DFT results

| compound | space group | system | functional | volume per atom [Å3/atom] | expt. |
|---|---|---|---|---|---|
| ZrTi3Si4 | Pm | at 2 GPa | DFT (PBE) | 15.6 | - |
| Hg2AsF | R3m, No. 160 | - | DFT (PBE) | 26.8 | - |
| MgZn3O4 | Pmm2, No. 25 | under uniaxial strain of +0.8% in the [100] direction | DFT (PBEsol) | 11.9 | - |
| alpha-silicon nitride | - | - | DFT (PBEsol) | 10.5 | volume = 10.49 Å³/atom (diffraction) |
| MgZnO2 | P3m1, No. 156 | - | WC | 11.9 | - |
| Hf2PtNiSn2 | R3m, No. 160 | (0001) biaxial strain, ε = -1.5% | DFT (PBEsol) | 19.3 | - |
| Cd5S2Se2Te | I-4m2, No. 119 | under uniaxial strain of -4.5% in the [001] direction | r2SCAN meta-GGA | 28.3 | - |
| LaCu2InO4 | C2/m | - | r2SCAN meta-GGA | 15.9 | - |
| ScZnInO4 | R3m, No. 160 | (0001) biaxial strain, ε = -1% | MACE-MPA-0+D3(BJ) (machine-learned potential) | 12.7 | - |
| monoclinic sodium hydroxide | - | (001) biaxial strain, ε = -2% | PET-MAD-S 1.6 (machine-learned potential) | 9.8 | unstrained NaOH (P21/m): volume = 10.98 Å³/atom (diffraction) |
| CuGaS2 (copper gallium sulfide) | P3m1, No. 156 | - | DFT (PBE) | 19.5 | CuGaS2 (I-42d): volume = 18.72 Å³/atom (diffraction) |
| Pb2HgSTe2 | P3m1, No. 156 | - | DFT (PBEsol) | 37.9 | - |
| MgGeNSb | P3m1, No. 156 | - | DFT (PBEsol) | 20.5 | - |
| Ge5Si | P3m1, No. 156 | (0001) biaxial strain, ε = +1% | PET-MAD-S 1.6 (machine-learned potential) | 22.7 | - |
| Mn2CoNi | Pmmm, No. 47 | at 12 GPa | PET-OMat-S (machine-learned potential) | 10.1 | - |
| TaNb2N3 | P-6m2, No. 187 | (0001) biaxial strain, ε = +3% | revTPSS | 11.5 | - |